Simulation summary

PBEsol+D3(BJ) predicts that O3PZn (No. 146) has a theoretical band-gap energy of 1.9 eV.
r²SCAN gives a neutral Mg vacancy in MgCuP (Pnma) (24-atom cell) a theoretical largest E_g near the Fermi energy of 0.410 eV and a theoretical E_LUMO − E_HOMO of 0.000 eV.
LDA predicts that the (110) surface of TiReFeCo (P4mm) (4.2 Å film) has a mean density of states in a window of roughly ±0.2 eV centred on E_F of 1.318 states/eV per atom, a spin polarization ratio near the Fermi energy of -16.21 % and a largest on-site spin moment of 1.521 Bohr magnetons.
As measured, bulk MgNa2Pb (P63/mmc) has a band gap of 0 eV (metallic, no gap). LDA gives the (10-10) alpha-MgNa2Pb surface (17.8 Å thin film) a theoretical band-gap energy of 0.0 eV.
PBEsol predicts that a neutral missing La atom (V_La) in LaMnSi2 (No. 63) (32 atoms/cell) has a mean density of states in a window of roughly ±0.4 eV centred on E_F of 0.554 states/eV per atom, a spin polarization ratio near the Fermi energy of -20.45 %, a net spin magnetization integrated over the cell of 14.03 Bohr magnetons and a largest on-site spin moment of 1.808 Bohr magnetons.
PBEsol predicts that a neutral missing Si atom (V_Si) (next to 5 Ge and 5 W) in GeSiW (No. 8) (36 atoms/cell) has a mean density of states in a window of roughly ±0.4 eV centred on E_F of 0.310 states/eV per atom.
PBE predicts that the (110) AsCuN2 surface (No. 122) (9.6 Å thin film) (remark: doubtful: it includes the strain energy of another functional's geometry) has a surface formation energy of 0.6 J m-2.
optB88-vdW predicts that CCo2Ir2 (No. 123) has a mean density of states in a window of roughly ±0.4 eV centred on E_F of 1.407 states/eV per atom, a spin polarization ratio near the Fermi energy of -24.78 % and a largest on-site spin moment of 1.372 Bohr magnetons.
PBEsol gives Fe5Ni4Pt (No. 123) (remark: without LO-TO splitting) a top zone-centre optical mode of 295 cm-1.
PBEsol predicts that the neutral Mn self-interstitial (Mn_i) in Mn2O7V2 (No. 12) (33 atoms/cell) has a theoretical E_LUMO − E_HOMO of 0.000 eV.
SevenNet-0 (machine-learned potential) predicts that the (11-20) AlBiO3 surface (No. 148) (7.6 Å thin film) has a surface formation energy of 0.6 J m-2.
PBE+D3(BJ) predicts that an atomically thin sheet of Ga2SeTe (No. 156) (3 monolayers) has a hole effective mass (harmonic mean over directions) of 1.425 m₀.
MS2 gives Ti2TaNbSi8 (Pm) a theoretical band-gap energy of 0.0 eV.
r²SCAN predicts that the (100) α-CsF2H surface (9.2 Å thin film) has an E_vac − E_CBM of 0.6 eV.
PBEsol gives neutral antisite Si on the Ge sublattice (Si_Ge) (next to 6 Co and 3 Ti) in Co3Ge2SiTi3 (No. 143) (27 atoms/cell) a mean density of states in a window of roughly ±0.4 eV centred on E_F of 0.742 states/eV per atom.
PBE predicts that the (010) GeO4Si surface (No. 18) (4.7 Å thin film) has an E_vac − E_CBM of 4.0 eV.
PBE predicts that BiGaIIn (No. 186) has a volume of 38 Å3/atom.
optB88-vdW gives a neutral missing Sb atom (V_Sb) in Ba2BiSb2 (No. 12) (25-site supercell, all Δμ = 0 relative to the elemental phases) a formation enthalpy of 0.8 eV.
PBEsol predicts that the (101) NiZr2 surface (No. 140) (6.0 Å thin film) has a surface formation energy of 2.0 J m-2.
LAK predicts that the (010) surface of PbSO3 (P21/m) (10.8 Å film) has a theoretical band-gap energy of 3.5 eV.
PBEsol gives a substitutional Ti impurity at the Sc site (Ti_Sc) in Au2Sc (No. 139) (1 out of 9) a mean density of states in a window of roughly ±0.4 eV centred on E_F of 0.360 states/eV per atom.
GFN1-xTB (tight binding) gives C2Si9Sn (No. 8) a volume of 18 Å3/atom.
HSE06 gives a substitutional Sb impurity at the W site (Sb_W) (next to 6 Se) in MoSe2Te2W (No. 156) (doped with 16.7% antimony) (remark: doubtful: the moment doesn't fit the electron count, so bands are partly filled on this k-mesh) a theoretical E_LUMO − E_HOMO of 0.000 eV, a net spin magnetization integrated over the cell of 0.554 Bohr magnetons and a largest on-site spin moment of 0.179 Bohr magnetons.
r²SCAN predicts that the (101) surface of BaSrCl4 (P4/mmm) (4.1 Å film) (remark: doubtful: it includes the strain energy of another functional's geometry) has a surface formation energy of 0.2 J m-2.
PET-OMat-S (machine-learned potential) predicts that an atomically thin sheet of Mo3S8W (remark: doubtful: the cell and its end members may not have kept one structure) has an E_mix (reference: WS2 and MoS2 sheets of the same type) of -0.525 meV/atom.
optB88-vdW gives the (001) NbNiO4 surface (No. 13) (7.5 Å thin film) a largest on-site spin moment of 0.773 Bohr magnetons.
PBE predicts that Hf substituting for Zr in monoclinic ZrO2 (P21/c) (1 in 8) has an a-axis length of 5.186 Å, a length of lattice vector b of 5.238 Å, a c of 5.375 Å, an average distance from the dopant site to its 7 nearest neighbors of 2.165 Å and a ΔV/V (per-atom volumes) of -0.202 %.
optB88-vdW gives Hg4ZnTe5 (Imm2) (remark: doubtful: it includes the strain energy of another functional's geometry) a formation energy from the elements of -0.1 eV/atom.
r²SCAN gives an atomically thin sheet of O4Pb3Sn (No. 25) (2 monolayers) (remark: doubtful) an E_vac − E_CBM of 3.2 eV.
PBE predicts that a neutral missing Mg atom (V_Mg) (site 3 of 7) in AlMg14Zn (No. 38) (32 atoms/cell) has a mean density of states in a window of roughly ±0.4 eV centred on E_F of 0.419 states/eV per atom.
PET-OMAD-S (machine-learned potential) gives N3Nb2Ta4 (No. 12) a v_t (polycrystal) of 2.968 km s⁻¹ and an elastic-constant Debye temperature T_D of 418.3 K.
PBE gives the (010) surface of PdTeSe (C2/m) (4.0 Å film) a surface formation energy of 0.3 J m-2.